Computed values

When NiAs-type platinum monobismuthide is calculated with DFT (PBEsol), the average volume per atom is 22.6 Å³/atom. Measurements on PtBi (P63/mmc) find a volume of 22.13 Å³/atom (diffraction).
When HfZrNi₂Sn₂ (No. 160) (uniaxial strain ε = +2% along [0001]) is calculated with GW (G₀W₀@PBE), the calculated minimum direct band gap is 1.095 eV.
When Cu₂HfGeO₆ (No. 146) (P = 4 GPa) is calculated with DFT (PBEsol), the lattice parameter a is 5.054 Å, the cell length c is 13.86 Å, the ρ_calc is 7.708 g/cm³, the mean nearest-neighbour (NN) spacing is 1.941 Å and the mean bond length between the Cu site and its 3 nearest neighbours is 2.015 Å.
When magnesium aluminate (No. 160) is calculated with DFT (PBE), the orientationally averaged effective hole mass (harmonic average) is 1.960 m₀.
We ran DFT (PBEsol) on ordered Na₀.₅Li₀.₅H (No. 123) ((001) biaxial strain, ε = +1%) and found that its average volume per atom is 11.3 Å³/atom.
We ran GFN1-xTB (tight binding) on InGaAlP₃ (No. 44) ((001) biaxial strain, ε = +3%) and found that its average volume per atom is 23.7 Å³/atom.
When Ag3Au3Sn2 (P-6m2) is calculated with DFT-LDA (remark: doubtful: it includes the strain energy of another functional's geometry), the formation energy is -0.05 eV/atom.
We ran revPBE+D3(BJ) on cadmium chloride (No. 166) ((0001) biaxial strain, ε = +1%) and found that its conduction-band effective mass is 0.37 m₀.
When ZrPt₃Se₈ (No. 10) ((001) biaxial strain, ε = +1.6%) is calculated with vdW-DF (remark: doubtful: it relaxed to a cell whose proportions differ from the given one's by over 8%), the calculated electronic band gap is 0.12 eV.
We ran DFT-LDA on tetraindium tritelluride (No. 166) and found that its average volume per atom is 28.5 Å³/atom. Measurements on In4Te3 (Pnnm) find a volume of 31.62 Å³/atom (diffraction).
When HfZrAs4 (Pmn21) (+1.5% biaxial strain in the (100) plane) is calculated with rSCAN, the density of electronic states g(E) within roughly 0.4 eV on either side of the Fermi level is 0.149 states/eV per atom.
We ran DFT (PBEsol) on IrO2 (P42/mnm) and found that its lowest zone-centre optic mode frequency (negative when imaginary) is 172.2 cm-1.